Calculated properties

With PET-OMat-S (machine-learned potential), we obtain for Fe8MoTi2W (space group P3m1, #156) a bulk modulus of 145 GPa. With PET-OMat-S (machine-learned potential), we obtain for Li2Be2CTe (space group P4mm) (remark: doubtful: it relaxed to a cell whose proportions differ from the given one's by over 8%) a bulk modulus of 72 GPa. With PET-OMat-S (machine-learned potential), we obtain for MnVAs2 (space group P-3m1) a bulk modulus of 103 GPa. With DFT-PBEsol, we obtain for RuCrCoSi (space group F-43m) a bulk modulus of 261 GPa. With DFT (LDA), we obtain for InPbSe (space group R-3m, #166) (remark: doubtful: it relaxed to a cell whose proportions differ from the given one's by over 8%) a bulk modulus of 34 GPa. With GFN1-xTB (tight binding), we obtain for GeSi3Sn2 (space group Imm2, #44) a bulk modulus of 73 GPa. With DFT (LDA), we obtain for cubic NSc a bulk modulus of 221 GPa. When NSc (Fm-3m) is measured, the bulk modulus is 221 GPa (powder, synchrotron XRD in a diamond anvil cell to 53.9 GPa). Calculations on CsCl-type RuSi (space group Pm-3m) with PET-OMat-S (machine-learned potential) yield a bulk modulus of 249 GPa. Calculations on orthorhombic BaCl2 (space group Pnma, #62) with PBE+D3(BJ) yield a bulk modulus of 33 GPa. In experiments on it, the bulk modulus is 47.2 GPa. With MACE-MPA-0 (machine-learned potential), we obtain for GeNbSi5W2 (space group Cm, #8) a bulk modulus of 238 GPa. Calculations on Ga2SeTe (space group P3m1, #156) with MACE-MPA-0+D3(BJ) (machine-learned potential) yield a bulk modulus of 30 GPa. With PET-OMat-S (machine-learned potential), we obtain for DyHf2Zr (space group Pmm2, #25) a bulk modulus of 79 GPa. With MACE-MPA-0 (machine-learned potential), we obtain for AlN2Y (space group P4/mmm, #123) a bulk modulus of 169 GPa. Calculations on Mg7V (space group Fm-3m, #225) with DFT-PBE (remark: not the ground state) yield a bulk modulus of 40 GPa. Calculations on AuLiMgSn (space group F-43m, #216) with DFT-PBEsol yield a bulk modulus of 70 GPa. With SevenNet-l3i5 (machine-learned potential), we obtain for ScTaO4 (space group Cmmm) a bulk modulus of 194 GPa.